First-principles data

Calculations on Ga4SeS3 (P3m1) (-1.6% biaxial strain in the (0001) plane) with PBE0@PBE yield a calculated minimum direct energy gap of 3.381 eV.

With B3LYP, we obtain for Ca2N3V (C2/c) (4 GPa) a calculated bandgap of 3.2 eV.

With r2SCAN, we obtain for NiAs-type CuSn (P63/mmc) (remark: without LO-TO splitting) a maximum zone-center phonon frequency (no LO-TO splitting) of 230 cm-1.

With rVV10, we obtain for MoS4V (C2/m) a D(E) averaged from about 0.2 eV below to about 0.2 eV above EF of 0.565 states/eV per atom.

With PBE, we obtain for C6Li (P6/mmm) (biaxially strained by +3% in the (0001) plane) a volume per atom of 9 A^3/atom.

With LDA, we obtain for Al3B5N8 (Pmm2) (1.5 GPa) a calculated bandgap of 2.7 eV.

Calculations on ordered GaP0.4As0.4Sb0.2 (R3m) (biaxially strained by -1.6% in the (10-10) plane) with GFN1-xTB (tight binding) yield an energy difference ΔE with respect to the unstrained lattice of 4.340 meV per atom and an average in-plane stress (σxx + σyy)/2 (tensile > 0) of -1.868 GPa.

With PBE, we obtain for wurtzite CdO a C44 of 18.24 GPa, a Poisson's ratio (Hill) of 0.403, a longitudinal wave speed cL in a polycrystal of 4.278 km s⁻¹, a polycrystalline transverse sound velocity of 1.722 km s⁻¹ and a Debye temperature ΘD from the average sound velocity of 224.9 K. Measurements on CdO (Fm-3m) find a Debye temperature of 450 K.

With WC, we obtain for a 2D sheet of CdCl2 an ionization potential (IP) of 7.8 eV.

Calculations on ordered Zr0.2Ti0.8N (Immm) (6 GPa) with PBEsol yield an a-axis length of 3.002 Å, a b-axis lattice constant of 4.266 Å, a length of lattice vector c of 15.06 Å, a ρ of 6.072 g/cm^3, a mean nearest-neighbour distance of 2.095 Å and a shortest Ti nearest-neighbour distance of 2.080 Å.

Calculations on Se2W (P63/mmc) (same cell size and shape as WS2) with GW (G0W0@PBE) yield a calculated bandgap of 1.0 eV. In the lab, unstrained Se2W (2H, P63/mmc) shows a band gap of 1.3 eV (time-resolved ARPES).

With PBE, we obtain for wurtzite AlP (same cell size and shape as GaP) (remark: without LO-TO splitting) a maximum zone-center phonon frequency (no LO-TO splitting) of 426 cm-1.

Calculations on Br2Cs2I4Sn (Imm2) (+1.6% strain along [001], no Poisson relaxation) with PBE yield a mean nearest-neighbour distance of 3.110 Å, a shortest Cs nearest-neighbour distance of 4.177 Å and a distance from Cs to its farthest first-shell neighbor of 4.275 Å.

With PBE, we obtain for ZrTe (P-6m2) (+1.5% biaxial strain in the (0001) plane, other dimensions held) a mean magnitude of the group velocity on the Fermi surface of 2.861 10⁵ m/s, an energy difference ΔE with respect to the unstrained lattice of 5.518 meV per atom and an average in-plane stress (σxx + σyy)/2 (tensile > 0) of 2.628 GPa.

With PBEsol, we obtain for CoCs2F6Na (R-3m) (biaxially strained by +0.5% in the (0001) plane) (remark: doubtful: the gap is so narrow that the bands may be crossed or inverted) a calculated bandgap of 0.0 eV.

Calculations on CaO2TeTi (P4/mmm) with PBE yield a G_VRH of 47.80 GPa, an E_Hill of 121.5 GPa, a C11 of 224.6 GPa, a C12 of 112.1 GPa and a C13 of 20.39 GPa.